{"formula": "BPSe4", "sg": "I-4, No. 82", "xc": "DFT-PBEsol", "volumetric mass density [g cm⁻³]": 4.449, "mean nearest-neighbour (NN) spacing [angstrom]": 2.085, "unit-cell parameter a [angstrom]": 5.613, "c-axis length [angstrom]": 8.475, "average distance from the Se site to its 2 nearest neighbors [angstrom]": 2.150}
{"formula": "cubic perovskite KTaO3", "case": "uniaxial ε_[001] = -4.5%, ε⊥ = 0", "experimental value": "unstrained KTaO3 (Pm-3m): band gap 3.42 eV", "xc": "HSE06@PBE", "calculated band gap Eg [eV]": 3.94}
{"formula": "kotulskite (PdTe)", "sg": "P6_3/mmc, No. 194", "xc": "PBEsol+SOC", "density of states within about 0.2 eV of the Fermi energy [states/eV per atom]": 0.503, "mean Fermi speed [10⁵ m/s]": 5.467}
{"formula": "TiSi2C3", "sg": "I-4m2, No. 119", "xc": "PET-OMAD-S (machine-learned potential)", "ΔEf [eV per atom]": -0.11}
{"formula": "half-Heusler ZrCoBi", "xc": "DFT (LDA)", "average electron effective mass [m₀]": 1.59}
{"formula": "GeSiC2", "sg": "P-4m2, No. 115", "xc": "DFT (LDA)", "volume per atom [Å^3/atom]": 10.7}
{"formula": "BeTe", "sg": "F-43m", "case": "-1% uniaxial strain along [111]", "experimental value": "unstrained BeTe (F-43m): band gap 2.8 eV (indirect)", "xc": "GW (G0W0@PBEsol)", "calculated band gap Eg [eV]": 2.60}
{"formula": "SiSn", "sg": "P-6m2, No. 187", "xc": "DFT-r2SCAN", "ΔEf [eV per atom]": 0.13}
{"formula": "BaAlGe", "sg": "I4_1md, No. 109", "xc": "DFT-PBEsol", "lowest optical phonon frequency at Γ (imaginary shown as negative) [cm⁻¹]": 74.32}
{"formula": "InP", "experimental value": "band gap 1.35 eV (cubic (-43m))", "xc": "DFT-PBE", "calculated band gap Eg [eV]": 0.47}
{"formula": "VWCS", "sg": "R3m, No. 160", "xc": "PET-MAD-S 1.6 (machine-learned potential)", "stiffness matrix element C44 [GPa]": 90.92, "VRH Poisson's ratio": 0.324, "longitudinal sound speed in the polycrystalline material [km s⁻¹]": 5.396, "aggregate shear-wave velocity VS [km s⁻¹]": 2.754, "ΘD (elastic) [K]": 395.5}
{"formula": "MoAg", "sg": "Pmma, No. 51", "xc": "PET-OMAD-S (machine-learned potential)", "remark": "without LO-TO splitting", "highest phonon wavenumber at q = 0 (without LO–TO splitting) [cm⁻¹]": 220}
{"formula": "Li2CuSb", "sg": "F-43m, No. 216", "case": "-2% uniaxial deformation along [111]", "xc": "DFT-PBEsol", "lowest optical phonon frequency at Γ (imaginary shown as negative) [cm⁻¹]": 130.4, "direction-averaged lattice contribution to the thermal conductivity at 300 K [W/(m·K)]": 4.533, "κph(300 K) perpendicular to the c axis [W/(m·K)]": 4.243, "κL,c(300 K) [W/(m·K)]": 5.113, "κl,avg (300 K, no isotope scattering) [W/(m·K)]": 4.573}
{"formula": "antifluorite Li2Te", "sg": "Fm-3m", "xc": "DFT-PBE", "bulk modulus B0 [GPa]": 26}
{"formula": "NbWC", "sg": "P4/nmm, No. 129", "xc": "DFT-r2SCAN", "volumetric mass density [g cm⁻³]": 12.18, "mean nearest-neighbour (NN) spacing [angstrom]": 2.099, "unit-cell parameter a [angstrom]": 3.214}
{"formula": "Heusler TiNi2Ga", "sg": "Fm-3m", "xc": "DFT-PBEsol", "density of states within about 0.2 eV of the Fermi energy [states/eV per atom]": 0.830, "mean Fermi speed [10⁵ m/s]": 2.852, "modulus of rigidity (Hill average) [GPa]": 58.69, "VRH-averaged elastic modulus E [GPa]": 159.3, "stiffness matrix element C11 [GPa]": 219.1, "stiffness matrix element C12 [GPa]": 169.6}
{"formula": "zinc-blende GaAs", "sg": "F-43m", "case": "+1.5% biaxial strain in the (111) plane", "experimental value": "unstrained GaAs (F-43m): volume 22.59 Å³/atom (diffraction)", "xc": "bond-order (force field)", "volume per atom [Å^3/atom]": 23.2}
{"formula": "epsilon-TiH2", "sg": "I4/mmm, No. 139", "case": "at p = 2.5 GPa", "experimental value": "TiH2 (I4/mmm) at ambient pressure: volume 7.25 Å³/atom (diffraction)", "xc": "CHGNet 0.3.0 (machine-learned potential)", "remark": "doubtful: it relaxed to a cell whose proportions differ from the given one's by over 8%", "volume per atom [Å^3/atom]": 7.1}
{"formula": "NaI", "sg": "Fm-3m, No. 225", "experimental value": "band gap 5.9 eV (at an uncertain temperature)", "xc": "DFT-HSE06", "calculated direct band gap [eV]": 4.871}
{"formula": "ZnSe", "case": "at p = 0.5 GPa", "experimental value": "ZnSe (F-43m) at ambient pressure: thermal conductivity 18 W/(m K) (300 K, CVD material)", "xc": "DFT-PBEsol", "direction-averaged lattice contribution to the thermal conductivity at 300 K [W/(m·K)]": 20.96, "κl,avg (300 K, no isotope scattering) [W/(m·K)]": 22.09}
{"formula": "GaInP2", "sg": "P-4m2, No. 115", "xc": "GFN1-xTB (tight binding)", "volume per atom [Å^3/atom]": 24.1}
{"formula": "Pt3Ir", "sg": "P-6m2, No. 187", "case": "with the lattice vectors of Ru3Ir", "xc": "DFT-PBEsol", "mean nearest-neighbour (NN) spacing [angstrom]": 2.634, "average distance from the Pt site to its 12 nearest neighbors [angstrom]": 2.678}
{"formula": "Ca2SO", "sg": "P4/mmm, No. 123", "xc": "DFT-PBEsol", "remark": "doubtful: the cell and its end members may not have kept one structure", "mixing enthalpy with respect to Fm-3m CaO and Fm-3m CaS [meV per atom]": 276.4}
{"formula": "NaNCO", "sg": "R3m, No. 160", "experimental value": "volume 13.93 Å³/atom (diffraction)", "xc": "RPBE", "volume per atom [Å^3/atom]": 16.0}
{"formula": "GaAlP2", "sg": "P-4m2, No. 115", "case": "under biaxial strain of +1.2% in the (110) plane", "xc": "DFT-r2SCAN", "average electron effective mass [m₀]": 0.35}
{"formula": "Ge2Si", "sg": "I4_1/amd, No. 141", "case": "under biaxial strain of +3% in the (001) plane", "xc": "DFT-PBEsol", "remark": "without LO-TO splitting", "highest phonon wavenumber at q = 0 (without LO–TO splitting) [cm⁻¹]": 382}
{"formula": "PbSn2", "sg": "Fm-3m, No. 225", "xc": "SCAN", "volume per atom [Å^3/atom]": 33.6}
{"formula": "NbV", "sg": "Pm-3m, No. 221", "xc": "DFT-PBEsol", "remark": "without LO-TO splitting", "highest phonon wavenumber at q = 0 (without LO–TO splitting) [cm⁻¹]": 242}
{"formula": "CuCd", "sg": "P4/mmm", "case": "on the lattice of PdCd", "xc": "DFT (LDA)", "calculated band gap Eg [eV]": 0.00}
{"formula": "AlN", "case": "ε_biax = +1% in the (0001) plane, all other strains zero", "experimental value": "unstrained AlN (wurtzite, P63mc): band gap 6.2 eV (300 K, direct)", "xc": "DFT-r2SCAN", "calculated band gap Eg [eV]": 4.66}
{"formula": "Ge2STe", "sg": "R3m, No. 160", "xc": "PBE+rVV10L", "mh* (harmonic average over directions) [m₀]": 0.213}
{"formula": "CsHgF3", "sg": "Pm-3m", "case": "on the lattice of CsCdF3", "xc": "GW (G0W0@PBE)", "calculated direct band gap [eV]": 5.371}